First-principles data

1. Ga3TeS3 (I-43m, no. 217): r²SCAN cell volume per atom 20 A^3/atom
2. HgCd2Te2Se (I-4m2, no. 119): r2SCAN+rVV10 cell volume per atom 32 A^3/atom
3. Ta5W4 (I4/mmm, no. 139): r2SCAN+rVV10 cell volume per atom 17 A^3/atom
4. Mg15PbSn16As16P16 (C2, no. 5): HSEsol cell volume per atom 26 A^3/atom
5. Y6Fe2In (Immm, no. 71): r²SCAN cell volume per atom 26 A^3/atom
6. BaC2O4·H2O (C2/m, no. 12): HSE cell volume per atom 12 A^3/atom; vs expt.: volume = 11.55 Å³/atom (293 K, diffraction)
7. CrNi9Ge2 (P4/mmm): r²SCAN cell volume per atom 11 A^3/atom
8. Y11Ta5O28 (C2/m, no. 12): r²SCAN cell volume per atom 13 A^3/atom
9. Sr2LaSbO6 (P2_1/c, no. 14): HSE cell volume per atom 15 A^3/atom
10. LuSb24As7S48 (Cm): r2SCAN+D4 cell volume per atom 24 A^3/atom
11. TmNiSi2 (Cmcm, no. 63): r²SCAN cell volume per atom 16 A^3/atom
12. Ag2BeSiSe4 (I-4): r2SCAN+rVV10 cell volume per atom 22 A^3/atom
13. Fe5Co3 (Im-3m, no. 229): OFR2 cell volume per atom 11 A^3/atom
14. Sr15PdGe16O48 (Imm2): r2SCANh cell volume per atom 11 A^3/atom
15. Cd11Zn4NbTe16 (Fmm2, no. 42): r2SCAN+rVV10 cell volume per atom 33 A^3/atom
16. NaZr3Te6 (P-3m1, no. 164): r2SCAN+rVV10 cell volume per atom 30 A^3/atom